Computed values

formula  space group  measured  theory  result
B6PoO12  #148  -  r²SCAN+rVV10  formation energy per atom -2.09 eV per atom
dihafnium nitride  #58  -  r²SCAN  mean atomic volume 15.3 Å3/atom
α-quartz SiO2  P3221  volume 12.54 Å³/atom (diffraction)  r²SCAN+rVV10  mean atomic volume 12.3 Å3/atom
Hg6Ni9Mn4  #83  -  r²SCAN  largest atom-resolved magnetic moment 3.70 μB; μ_0M_s 0.85 T; magnitude of the spin polarisation of the Fermi-level density of states 3 %; lowest energy among non-FM spin configurations, referenced to FM 5 meV per magnetic atom
Sc2Zr3Te6  P-3m1  -  r²SCAN+rVV10  formation energy per atom -1.19 eV per atom
V2Tc  I4/mmm  -  r²SCAN  average vacancy-set energy 3.77 eV
Pd2Ir3Os2  #166  -  r²SCAN  density 19.37 g/cc; formation energy ΔEcp relative to the most competing phases 95 meV/atom; E_coh 6.46 eV per atom; density of states at the Fermi energy 1.03 per eV per atom
Sb9Te  #166  -  r²SCAN+D4  density 6.72 g/cc; formation energy ΔEcp relative to the most competing phases 54 meV/atom; density of states at the Fermi energy 0.47 per eV per atom
La2AlN3  C2/c  -  r²SCANh  magnetization M 0.00 μB/atom
V2PaSi2C  #123  -  PBEsol  B0 203 GPa
Ru2TaMg  #225  -  r²SCAN  shear modulus 96 GPa; Young's modulus 251 GPa
Ba3NaSiS3  #50  -  r²SCAN  theoretical smallest valence-to-conduction band separation at the same k-point 1.42 eV
LaCuTeSe  P3m1  -  r²SCAN+rVV10  magnetization M 0.00 μB/atom
PbGd4Se3  R-3m  -  r²SCAN+rVV10  density 8.52 g/cc; formation energy ΔEcp relative to the most competing phases 35 meV/atom; E_coh 5.24 eV per atom; density of states at the Fermi energy 0.46 per eV per atom
NbRb3TeS3  #216  -  r²SCAN+rVV10  mean atomic volume 34.5 Å3/atom
Al7InYLu7O24  #2  -  PBE0  theoretical band gap 7.73 eV